{"formula": "Al2GaFe3", "sg": "P4/mmm, No. 123", "xc": "DFT-HSE06", "maximum spin magnetic moment on a single atom [μ_B]": 2.417}
{"formula": "AlAgSe2", "sg": "Cm, No. 8", "xc": "AM05", "remark": "doubtful: it includes the strain energy of another functional's geometry", "energy relative to the I-42d ordering [meV/atom]": 169.8}
{"formula": "Ti3CoS6", "sg": "R3", "case": "R3 order with 45% unlike pairs", "xc": "PET-OMat-S (machine-learned potential)", "atomic volume [Å3/atom]": 17.1}
{"formula": "Zn2Ag2Cd3P4", "sg": "P-3m1, No. 164", "xc": "DFT-r2SCAN", "formation enthalpy [eV/atom]": 0.05}
{"formula": "W2C", "sg": "P-31m, No. 162", "xc": "DFT-r2SCAN", "lattice parameter along the a axis [Å]": 5.234, "cell parameter along the c axis [Å]": 4.750, "crystallographic density Dx [g cm⁻³]": 16.79, "average nearest-neighbor distance [Å]": 2.103, "experimental value": "a = 5.19, c = 4.724 Å (neutron powder diffraction); W2C (hexagonal): density = 17.34 g/cm³ (theoretical density)"}
{"formula": "Y6CSb2S3", "sg": "C2/m", "xc": "SG4", "atomic volume [Å3/atom]": 23.1}
{"formula": "InWOI4", "sg": "C2/m, No. 12", "xc": "OFR2", "remark": "doubtful: the average over energy may be far from the value at the Fermi level itself, and can even change the other way", "density of states N(E) averaged over approximately EF ± 0.2 eV [states/eV per atom]": 0.652}
{"formula": "BiLaO4", "sg": "C2/c, No. 15", "xc": "DFT-HSE06", "theoretical band gap Eg [eV]": 2.63}